{"compound": "CsGaTe2", "space_group": "C2/c", "method": "r2SCAN+rVV10", "crystallographic density D_x [g/cm^3]": 4.79, "formation energy with respect to competing phases [meV per atom]": 30, "atomization energy per atom [eV atom⁻¹]": 3.07}
{"compound": "B2 CoGa", "space_group": "Pm-3m", "experiment": "volume 11.98 Å³/atom (diffraction)", "method": "r2SCAN", "volume per atom [Å3/atom]": 11.7}
{"compound": "Fe8Zn2C", "space_group": "Cmmm", "method": "r2SCAN", "K_0 [GPa]": 158}
{"compound": "KBiSe2", "space_group": "C2/c", "experiment": "KBiSe2 (R-3m): band gap 1.09 eV (powder, diffuse reflectance)", "method": "HSE06", "calculated VBM–CBM gap [eV]": 1.91}
{"compound": "Heusler Rh2MnGe", "space_group": "Fm-3m", "experiment": "saturation moment per atom 1.16 μB (L2_1 Heusler)", "method": "r2SCAN", "largest atomic magnetic moment [μB]": 3.87, "magnetisation μ_0M [T]": 1.06, "abs(P(E_F)) [%]": 83, "E(lowest non-FM order) − E(FM) [meV per magnetic atom]": 145}
{"compound": "alpha-HoSF", "method": "PBE", "G [GPa]": 56, "Young's modulus of elasticity [GPa]": 144}
{"compound": "MnPO4", "space_group": "C2/c", "experiment": "MnPO4 (purpurite, Pnma): density 3.4 g/cm³", "method": "r2SCAN+rVV10", "crystallographic density D_x [g/cm^3]": 3.85, "formation energy with respect to competing phases [meV per atom]": -49, "atomization energy per atom [eV atom⁻¹]": 5.41}
{"compound": "RhPdAs", "space_group": "Pnma", "method": "r2SCAN", "volume per atom [Å3/atom]": 15.0}
{"compound": "NaOH", "space_group": "Ama2", "experiment": "NaOH (β): formation enthalpy -426.6 kJ/mol", "method": "r2SCAN+rVV10", "formation energy per atom [eV atom⁻¹]": -1.45}
{"compound": "La2MnVO6", "space_group": "P21/c", "method": "r2SCAN+U", "volume per atom [Å3/atom]": 12.5}
{"compound": "HgAl2Te4", "space_group": "I-42m", "method": "rev-vdW-DF2", "calculated VBM–CBM gap [eV]": 1.06}
{"compound": "sulvanite Cu3NbSe4", "space_group": "P-43m", "experiment": "band gap 2.14 eV (powder, optical absorption)", "method": "r2SCANh", "calculated VBM–CBM gap [eV]": 2.16}
{"compound": "KPtGe", "space_group": "P213", "method": "r2SCAN", "volume per atom [Å3/atom]": 25.6}
{"compound": "NaCuNiF6", "space_group": "P21", "method": "r2SCAN+U", "largest atomic magnetic moment [μB]": 1.61, "magnetisation μ_0M [T]": 0.00, "E(lowest non-FM order) − E(FM) [meV per magnetic atom]": -146}
{"compound": "half-Heusler LiMgBi", "space_group": "F-43m", "experiment": "band gap 0.4 eV (antifluorite type)", "method": "PBE", "calculated VBM–CBM gap [eV]": 0.42}
{"compound": "cubic antiperovskite Ba3SnO", "method": "r2SCAN+rVV10", "magnetization M [μB/atom]": 0.00}